First-principles data

## CoSn(PO4)2 (P2_1/m)
r²SCAN+U results
theoretical bandgap: 2.70 eV

## C15H18N2O4S (P-1)
r²SCAN+rVV10 results
theoretical bandgap: 3.01 eV

## Pm6BiO12 (R-3)
r2SCAN results
remark: 4f levels left out
theoretical bandgap: 0.00 eV

## Cs2TlCu2Cl6 (C2/m)
r²SCAN+U+rVV10 results
theoretical bandgap: 0.00 eV

## CsCa(NO2)3 (R3)
HSE06 results
theoretical bandgap: 4.65 eV

## Li2TaVS4 (P-6m2)
HSE06 results
theoretical bandgap: 0.19 eV

## K5NpO4(O2)2 (I-4)
HSE06 results
theoretical bandgap: 2.76 eV

## Mg4PbSi (P4/mmm)
HSE06 results
theoretical bandgap: 0.00 eV

## KV3O8 (P21/m)
HSE06 results
theoretical bandgap: 3.46 eV
measured: band gap = 1.91 eV (powder, diffuse reflectance)

## BaLa2CuO5 (I4/mcm)
HSE06 results
theoretical bandgap: 2.60 eV

## ordered Hf0.5Ti0.5Au3 (Pmm2)
r2SCAN results
theoretical bandgap: 0.00 eV

## K2Mg2SbP (P4mm)
HSE06 results
theoretical bandgap: 1.87 eV

## La3Ni8Sn (R3m)
r2SCAN results
theoretical bandgap: 0.00 eV

## K4BeO3 (P-1)
HSE06 results
theoretical bandgap: 3.49 eV

## K2Ag2HfS4 (C222)
HSE06 results
theoretical bandgap: 2.81 eV

## Bi2O2S (I4/mmm)
r2SCAN results
theoretical bandgap: 1.21 eV

## La4Ga2Ge5 (P2/m)
r2SCAN results
theoretical bandgap: 0.00 eV

## TaNb2Rh3 (P4/mmm)
r2SCAN results
theoretical bandgap: 0.00 eV

## KTlHg2F8 (P2/m)
HSE06 results
theoretical bandgap: 3.33 eV

## RbCeNiSe3 (Cmcm)
r²SCAN+rVV10 results
theoretical bandgap: 0.49 eV

## Au2SiTe4 (I-42m)
r²SCAN+rVV10 results
theoretical bandgap: 0.00 eV

## C8H10Li4O13 (C222_1)
HSE06 results
theoretical bandgap: 6.31 eV

## Li5CuO2S (P4/mmm)
HSE06 results
theoretical bandgap: 3.67 eV

## RbGd2AgS4 (Cmcm)
r²SCAN+rVV10 results
theoretical bandgap: 1.66 eV

## Hf5FeSb2 (I4/mcm)
r2SCAN results
theoretical bandgap: 0.00 eV

## Y6Te3Se2S (C2/m)
HSE06 results
theoretical bandgap: 0.00 eV

## Ra2BiCmO6 (C2/m)
r2SCAN results
theoretical bandgap: 0.90 eV

## Mg6ZnFeO8 (Cmmm)
r²SCAN+U results
theoretical bandgap: 2.53 eV

## ordered SrAu3Ge0.5Si0.5 (Pmmn)
r2SCAN results
theoretical bandgap: 0.00 eV

## AgAl2O(BO3)2 (C2)
HSE06 results
theoretical bandgap: 1.72 eV

## C15H18N2O (P1)
HSE06 results
theoretical bandgap: 4.59 eV

## Ba2Ni2Cu (R-3m)
r²SCAN+rVV10 results
theoretical bandgap: 0.00 eV